With HISS, we obtain for the (110) surface plane of FeF₂ in C2/m, monoclinic (film thickness 3.7 Å) (remark: not the ground state) a largest local magnetic moment (spin contribution) of 3.591 μ_B.

Calculations on SrCuF₄ in I4/mcm, tetragonal with LDA yield a largest local magnetic moment (spin contribution) of 0.001 μ_B.

With r2SCAN, we obtain for a Re-on-In substitution in orthorhombic perovskite LaInO₃ (site fraction 1/8) (remark: doubtful: differences from other cells or methods may come from unequal k-meshes, smearings or other settings) a largest local magnetic moment (spin contribution) of 1.195 μ_B.

With r2SCAN+rVV10, we obtain for the (11-20) surface plane of CoRhF₆ in R-3, rhombohedral (film thickness 12.4 Å) a largest local magnetic moment (spin contribution) of 3.030 μ_B.

With PBEsol, we obtain for Mn substituting for Rh in InRhF6 in R-3 (1 in 4) a largest local magnetic moment (spin contribution) of 3.275 μ_B.

With r2SCAN, we obtain for a slab cut parallel to the (001) plane of Co₂Ni (parent-cubic {100} orientation, thickness of about 10 Å, with replacement of the outermost cobalt by rhodium) a largest local magnetic moment (spin contribution) of 1.987 μ_B.

Calculations on an ultrathin sheet of MnPdO₄ in C2/m, monoclinic (1 monolayer) with r2SCAN+rVV10 (remark: not the ground state) yield a largest local magnetic moment (spin contribution) of 2.709 μ_B.

Calculations on SrCrF₄ in I4/mcm, tetragonal with revTPSS yield a largest local magnetic moment (spin contribution) of 3.677 μ_B.

With PBEsol, we obtain for K₂Mn₃S₄ in P2/c, monoclinic (remark: not the ground state) a largest local magnetic moment (spin contribution) of 4.214 μ_B.

With r2SCAN, we obtain for the (110) surface plane of CsUAuSe₃ in Cmcm, orthorhombic (film thickness 4.0 Å) a largest local magnetic moment (spin contribution) of 2.259 μ_B.

Calculations on trirutile NiTa₂O₆ with LDA yield a largest local magnetic moment (spin contribution) of 1.504 μ_B. Experimentally, NiTa2O6 (P42/mnm) has an ordered moment of 1.6 μB (for Ni, 1.5 K, neutron powder diffraction).

With PBEsol, we obtain for ScNiAlO4 in Imma (remark: not the ground state) a largest local magnetic moment (spin contribution) of 1.550 μ_B.

Calculations on FeSeO₄ in Pmn2₁, orthorhombic with HSE06 (remark: not the ground state) yield a largest local magnetic moment (spin contribution) of 3.611 μ_B.

Calculations on SrVZnF₆ in P312, trigonal with r2SCAN yield a largest local magnetic moment (spin contribution) of 2.430 μ_B.

With HSE06, we obtain for the neutral Cl vacancy in Cs₂HfF₄Cl₂ in C2/m, monoclinic (supercell of 36 atoms) (remark: doubtful: differences from other cells or methods may come from unequal k-meshes, smearings or other settings) a largest local magnetic moment (spin contribution) of 0.131 μ_B.

Calculations on Rb₄CuSi₂O₇ in P-1, triclinic with PBEsol yield a largest local magnetic moment (spin contribution) of 0.548 μ_B.

Calculations on the (010) surface plane of DyNbO₄ in C2/c, monoclinic (film thickness 5.5 Å) with mBEEF yield a largest local magnetic moment (spin contribution) of 4.639 μ_B.

With HSE06, we obtain for H2V2O5 in C2/m a largest local magnetic moment (spin contribution) of 0.836 μ_B.

Calculations on CoAgCu₄ in P4mm, tetragonal with HSE06 (remark: doubtful: the run may have ended in a false, metastable or unconverged electronic or spin state) yield a largest local magnetic moment (spin contribution) of 2.224 μ_B.

Calculations on CsK2Cr3Te6 in C2/m with HSE06 yield a largest local magnetic moment (spin contribution) of 3.425 μ_B.

With PBEsol, we obtain for Mn2CoAl in F-43m (remark: doubtful) a largest local magnetic moment (spin contribution) of 2.400 μ_B.

Calculations on GeCu₂O₄ in Fddd, orthorhombic with r2SCAN yield a largest local magnetic moment (spin contribution) of 0.687 μ_B. Measurements on GeCu2O4 (I41/amd) find an ordered moment of 0.89 μB (for Cu, 2 K, neutron powder diffraction).

With HSE12s, we obtain for a N-on-Ni substitution (site 1 of 2) in SrNi₄O₈ in R-3m, rhombohedral (6.25% N substitution) (remark: doubtful: the cells may differ in a second way, such as a distortion that only some of them made, so their differences needn't come from the stated change) a largest local magnetic moment (spin contribution) of 1.072 μ_B.

Calculations on a Sn-on-vanadium substitution in palmierite-type Sr₃V₂O₈ (25% Sn substitution) with r2SCAN (remark: doubtful: the cell's symmetry or starting geometry may have kept it from a lower structure) yield a largest local magnetic moment (spin contribution) of 0.319 μ_B.